{"formula": "4H-Cu", "sg": "P63/mmc", "xc": "DFT-PBE", "ρ [g/cm^3]": 8.734, "average nearest-neighbour interatomic distance [Å]": 2.569, "lattice constant a [Å]": 2.569, "cell length c [Å]": 8.453, "mean distance d_avg of the 12 nearest atoms from the Cu site [Å]": 2.576, "expt.": "Cu (cubic, Fm-3m): density 8.93 g/cm³ (298 K)"}
{"formula": "Sr3Rh2O7", "sg": "I4/mmm", "xc": "DFT-PBEsol", "ρ [g/cm^3]": 6.256, "average nearest-neighbour interatomic distance [Å]": 2.106, "lattice constant a [Å]": 3.885, "cell length c [Å]": 20.42, "mean distance d_avg of the 6 nearest atoms from the Rh site [Å]": 1.966}
{"formula": "ScNaInHg", "sg": "P4/nmm", "xc": "DFT-PBE", "ρ [g/cm^3]": 6.851, "average nearest-neighbour interatomic distance [Å]": 3.083, "lattice constant a [Å]": 5.033, "cell length c [Å]": 7.335, "mean distance d_avg of the 14 nearest atoms from the Sc site [Å]": 3.321}
{"formula": "Ba3GeO5", "sg": "I4/mcm", "xc": "DFT (LDA)", "ρ [g/cm^3]": 6.410, "average nearest-neighbour interatomic distance [Å]": 2.157, "cell length c [Å]": 11.49, "mean distance d_avg of the 4 nearest atoms from the Ge site [Å]": 1.754, "expt.": "Ba3GeO5 (tetragonal): density 5.79 g/cm³"}
{"formula": "Nb6WC2As5", "sg": "P3m1", "xc": "DFT-PBEsol", "ρ [g/cm^3]": 8.926, "average nearest-neighbour interatomic distance [Å]": 2.457, "lattice constant a [Å]": 3.222, "cell length c [Å]": 23.59, "mean distance d_avg of the 6 nearest atoms from the As site [Å]": 2.594}
{"formula": "InGaAsP", "sg": "Pmm2", "xc": "DFT-PBE", "ρ [g/cm^3]": 4.819, "average nearest-neighbour interatomic distance [Å]": 2.486, "lattice constant a [Å]": 4.110, "b [Å]": 4.138, "cell length c [Å]": 5.885, "mean distance d_avg of the 4 nearest atoms from the P site [Å]": 2.505}
{"formula": "MgCdPb2O4", "sg": "Pm", "xc": "DFT (r2SCAN)", "ρ [g/cm^3]": 6.971, "average nearest-neighbour interatomic distance [Å]": 2.083, "lattice constant a [Å]": 5.261, "b [Å]": 3.536, "cell length c [Å]": 7.922, "conventional unit-cell parameter β [°]": 96.00}
{"formula": "CsAgMoS4", "sg": "F-43m", "xc": "DFT (r2SCAN)", "ρ [g/cm^3]": 2.512, "average nearest-neighbour interatomic distance [Å]": 2.546, "lattice constant a [Å]": 10.71, "mean distance d_avg of the 4 nearest atoms from the Ag site [Å]": 2.460}
{"formula": "Mn2PI", "sg": "Cm", "xc": "DFT-PBE", "ρ [g/cm^3]": 5.144, "average nearest-neighbour interatomic distance [Å]": 2.456, "lattice constant a [Å]": 6.838, "b [Å]": 3.797, "cell length c [Å]": 6.666, "mean distance d_avg of the 3 nearest atoms from the I site [Å]": 2.844}
{"formula": "PtAg3", "sg": "Cmmm", "xc": "DFT (LDA)", "remark": "doubtful", "ρ [g/cm^3]": 13.84}
{"formula": "YAsSe2Te2", "sg": "P-6m2", "xc": "PBE+D3(BJ)", "ρ [g/cm^3]": 5.928, "average nearest-neighbour interatomic distance [Å]": 2.870, "lattice constant a [Å]": 4.025, "cell length c [Å]": 11.52, "mean distance d_avg of the 6 nearest atoms from the Y site [Å]": 2.841}
{"formula": "NaLiTaNbO6", "sg": "R3", "xc": "DFT-PBEsol", "ρ [g/cm^3]": 5.853, "average nearest-neighbour interatomic distance [Å]": 1.969, "lattice constant a [Å]": 5.341, "cell length c [Å]": 13.77, "mean distance d_avg of the 12 nearest atoms from the Na site [Å]": 2.763}
{"formula": "TaNb2C3", "sg": "C2/m", "xc": "DFT (r2SCAN)", "ρ [g/cm^3]": 9.965, "average nearest-neighbour interatomic distance [Å]": 2.233, "lattice constant a [Å]": 11.98, "b [Å]": 3.107, "cell length c [Å]": 7.590, "conventional unit-cell parameter β [°]": 108.1}
{"formula": "CsCl-type TmMg", "xc": "DFT (LDA)", "ρ [g/cm^3]": 6.184, "average nearest-neighbour interatomic distance [Å]": 3.230, "lattice constant a [Å]": 3.730, "mean distance d_avg of the 8 nearest atoms from the Mg site [Å]": 3.230, "expt.": "a = 3.749 Å (diffraction)"}
{"formula": "PdCoNi2", "sg": "P-6m2", "xc": "DFT-PBEsol", "ρ [g/cm^3]": 10.08, "average nearest-neighbour interatomic distance [Å]": 2.451, "lattice constant a [Å]": 2.566, "cell length c [Å]": 8.167, "mean distance d_avg of the 12 nearest atoms from the Pd site [Å]": 2.600}
{"formula": "TaNbSe8", "sg": "P422", "xc": "DFT-PBE", "ρ [g/cm^3]": 6.482, "average nearest-neighbour interatomic distance [Å]": 2.598, "lattice constant a [Å]": 5.988, "cell length c [Å]": 6.471, "mean distance d_avg of the 5 nearest atoms from the Se site [Å]": 2.807}
{"formula": "CaTiMn4Si4", "sg": "C2/m", "xc": "DFT-PBEsol", "ρ [g/cm^3]": 4.916, "average nearest-neighbour interatomic distance [Å]": 2.399, "lattice constant a [Å]": 10.82, "b [Å]": 3.895, "cell length c [Å]": 7.104, "conventional unit-cell parameter β [°]": 108.5}
{"formula": "ScNiO3", "sg": "R3", "xc": "DFT-PBEsol", "remark": "doubtful: the cells may be in different spin or electronic states, so their differences needn't come from the stated change", "ρ [g/cm^3]": 4.948, "average nearest-neighbour interatomic distance [Å]": 1.957, "lattice constant a [Å]": 5.116, "cell length c [Å]": 13.47, "mean distance d_avg of the 6 nearest atoms from the Sc site [Å]": 2.118}
{"formula": "Fe3TeO6", "sg": "R3", "xc": "DFT-PBEsol", "ρ [g/cm^3]": 5.953, "average nearest-neighbour interatomic distance [Å]": 1.994, "lattice constant a [Å]": 5.229, "cell length c [Å]": 13.82, "mean distance d_avg of the 6 nearest atoms from the Fe site [Å]": 2.063}
{"formula": "FeO", "sg": "Fm-3m", "case": "(001) biaxial strain, ε = -1%", "xc": "DFT (LDA)", "ρ [g/cm^3]": 6.589, "average nearest-neighbour interatomic distance [Å]": 2.067, "minimum distance from O to its nearest neighbors [Å]": 2.067, "longest O–neighbour distance in the first coordination sphere [Å]": 2.118, "strain component in the direction normal to (001) [%]": 1.452, "expt.": "unstrained FeO (cubic, Fm-3m): density 5700 kg/m³ (298 K)"}
{"formula": "Bi-I", "xc": "DFT-PBEsol", "ρ [g/cm^3]": 10.08, "average nearest-neighbour interatomic distance [Å]": 3.079, "lattice constant a [Å]": 4.525, "cell length c [Å]": 11.65, "mean distance d_avg of the 6 nearest atoms from the Bi site [Å]": 3.264, "expt.": "density 9.8 g/cm³ (A7, 293 K), a = 4.546, c = 11.862 Å (hexagonal axes, 298 K, asymmetric X-ray film method)"}
{"formula": "BaTi2HfO6", "sg": "P4/mmm", "xc": "DFT-PBE", "ρ [g/cm^3]": 6.951, "average nearest-neighbour interatomic distance [Å]": 2.088, "lattice constant a [Å]": 3.956, "cell length c [Å]": 7.746, "mean distance d_avg of the 12 nearest atoms from the Ba site [Å]": 2.930}
{"formula": "InAg3O2", "sg": "Pmma", "xc": "DFT-PBE", "ρ [g/cm^3]": 6.511, "average nearest-neighbour interatomic distance [Å]": 2.131, "lattice constant a [Å]": 7.785, "b [Å]": 6.314, "cell length c [Å]": 4.881, "mean distance d_avg of the 2 nearest atoms from the Ag site [Å]": 2.095}
{"formula": "cubic ZrN", "xc": "DFT-PBE", "ρ [g/cm^3]": 7.197, "lattice constant a [Å]": 4.596, "expt.": "density 7.3 g/cm³ (cubic, 293 K), a = 4.61 Å (rock salt)"}
{"formula": "Bi4O3Te3", "sg": "C2", "xc": "PBE+D3(BJ)", "ρ [g/cm^3]": 8.098, "average nearest-neighbour interatomic distance [Å]": 2.436, "lattice constant a [Å]": 12.61, "b [Å]": 4.078, "cell length c [Å]": 11.86, "conventional unit-cell parameter β [°]": 121.6}
{"formula": "Y3Si6N11", "sg": "P4bm", "xc": "DFT-PBEsol", "ρ [g/cm^3]": 4.129, "average nearest-neighbour interatomic distance [Å]": 1.812, "lattice constant a [Å]": 9.889, "cell length c [Å]": 4.847, "mean distance d_avg of the 4 nearest atoms from the Si site [Å]": 1.729}
{"formula": "Sr2ZrHfO6", "sg": "P4mm", "xc": "DFT-PBE", "ρ [g/cm^3]": 6.234, "average nearest-neighbour interatomic distance [Å]": 2.197, "lattice constant a [Å]": 4.150, "cell length c [Å]": 8.365, "shortest distance between zirconium and a neighbouring atom [Å]": 2.048}
{"formula": "rock-salt YSe", "sg": "Fm-3m", "xc": "DFT-PBEsol", "ρ [g/cm^3]": 6.072, "average nearest-neighbour interatomic distance [Å]": 2.842, "lattice constant a [Å]": 5.684, "mean distance d_avg of the 6 nearest atoms from the Se site [Å]": 2.842, "expt.": "a = 5.71 Å (rock-salt)"}
{"formula": "Mg3GeZn2O6", "sg": "P1", "xc": "DFT-PBEsol", "ρ [g/cm^3]": 4.343, "average nearest-neighbour interatomic distance [Å]": 1.951, "lattice constant a [Å]": 3.163, "b [Å]": 5.124, "cell length c [Å]": 8.862, "mean distance d_avg of the 4 nearest atoms from the Ge site [Å]": 2.196}
{"formula": "Cu3Au-type Pt3Ni", "xc": "DFT (LDA)", "ρ [g/cm^3]": 19.43, "average nearest-neighbour interatomic distance [Å]": 2.690, "lattice constant a [Å]": 3.804, "mean distance d_avg of the 12 nearest atoms from the Ni site [Å]": 2.690}
{"formula": "Y5AlAs6", "sg": "P-6m2", "xc": "DFT-PBEsol", "ρ [g/cm^3]": 4.503, "average nearest-neighbour interatomic distance [Å]": 2.758, "lattice constant a [Å]": 4.819, "cell length c [Å]": 16.89, "mean distance d_avg of the 5 nearest atoms from the As site [Å]": 2.795}
{"formula": "InGaN2", "sg": "Pna21", "xc": "DFT-PBE", "ρ [g/cm^3]": 6.422, "average nearest-neighbour interatomic distance [Å]": 2.020, "lattice constant a [Å]": 5.863, "b [Å]": 6.808, "cell length c [Å]": 5.507, "shortest distance between gallium and a neighbouring atom [Å]": 1.965}